First-principles data

crystal	symmetry	observed	theory	volume [Å³/atom]
LiGa4As3Te2	No. 119	-	r2SCAN+rVV10	24.9
Li2C2 (lithium carbide)	No. 194	Li2C2 (Immm): volume 11.99 Å³/atom (diffraction)	r2SCAN+rVV10	12.1
wurtzite boron arsenide	-	BAs (F-43m): volume 13.63 Å³/atom (diffraction)	HSEsol	13.4
Cs4Ti3SiB4O16	No. 121	-	DFT-r2SCAN	15.1